Ti3Tc2In (space group P4/mmm)
functional: r²SCAN
volume per atom: 16.2 Å^3/atom

Fe2Co13 (space group C2/m)
functional: r²SCAN
volume per atom: 10.9 Å^3/atom

Mn5SnCl12 (space group C2/m)
functional: r2SCAN+U+rVV10
volume per atom: 23.9 Å^3/atom

K3Pt6AuB2 (space group R-3m)
functional: r²SCAN
volume per atom: 17.6 Å^3/atom

EuB2O4 (space group Pbcn)
functional: HSE06
volume per atom: 12.5 Å^3/atom
experimental value: volume = 12.34 Å³/atom (diffraction)

Cu5Si (space group P-62m)
functional: r2SCAN+rVV10
volume per atom: 11.4 Å^3/atom

Cd11Pd(CN2)12 (space group C2/m)
functional: B3LYP
volume per atom: 13.7 Å^3/atom

Sc35InSb18P18 (space group P3m1)
functional: r²SCAN
volume per atom: 22.1 Å^3/atom

Ag2CdGaSe4 (space group Pmn2_1)
functional: r2SCAN+rVV10
volume per atom: 25.6 Å^3/atom

Mg2IrCu3 (space group R-3m)
functional: PBEsol
volume per atom: 14.3 Å^3/atom

Mg2HgCdSe4 (space group I-42m)
functional: r2SCAN+rVV10
volume per atom: 27.3 Å^3/atom

GaAsO2 (space group P63/mmc)
functional: r²SCAN
volume per atom: 12.0 Å^3/atom